Calculated properties

Within PBEsol, lithium thioantimonate(III) (Li3SbS3) (R-3) is found to have an E_form of -0.9 eV atom⁻¹.
Within r2SCAN+rVV10, Bi2Sb2S3TeSe2 (Pm) (remark: doubtful: it includes the strain energy of another functional's geometry) is found to have an E_form of -0.4 eV atom⁻¹.
Within PBE+D3(BJ), NbWSe4 (Pmmn) is found to have an E_form of -0.7 eV atom⁻¹.
PdIr3Si8 (Cmmm) was studied in PBE (remark: doubtful: it includes the strain energy of another functional's geometry), where its E_form equals -0.4 eV atom⁻¹.
Within PET-OMat-S (machine-learned potential), FePSe3 (R-3) (remark: doubtful: it includes the strain energy of another functional's geometry) is found to have an E_form of -0.1 eV atom⁻¹.
Within PBE, TiNiGe2 (Pmn2_1) (remark: doubtful: it includes the strain energy of another functional's geometry) is found to have an E_form of -0.3 eV atom⁻¹.
GaAl4P5 (I-4) was studied in PBEsol+D3(BJ) (remark: doubtful: it includes the strain energy of another functional's geometry), where its E_form equals -0.5 eV atom⁻¹.
gamma-lithium aluminium oxide was studied in PBE, where its E_form equals -2.8 eV atom⁻¹. As measured, it has a formation enthalpy of -1190 kJ/mol (298 K, Kubaschewski's thermochemical tables).
Within PBE, ZrSi2N4 (Imma) (remark: doubtful: it includes the strain energy of another functional's geometry) is found to have an E_form of -0.8 eV atom⁻¹.
Within PBE+D3(BJ), CuSnO2 (P4mm) is found to have an E_form of -0.8 eV atom⁻¹.
GeBi2Te4 (R3m) was studied in rVV10 (remark: doubtful: it includes the strain energy of another functional's geometry), where its E_form equals -0.2 eV atom⁻¹. Experimentally, GeBi2Te4 (alloy, R-3m) has a formation enthalpy of -114 kJ/mol (quantitative DTA).
Within MS2, Pd4SiGe3 (Pm) (remark: doubtful: it includes the strain energy of another functional's geometry) is found to have an E_form of -0.5 eV atom⁻¹.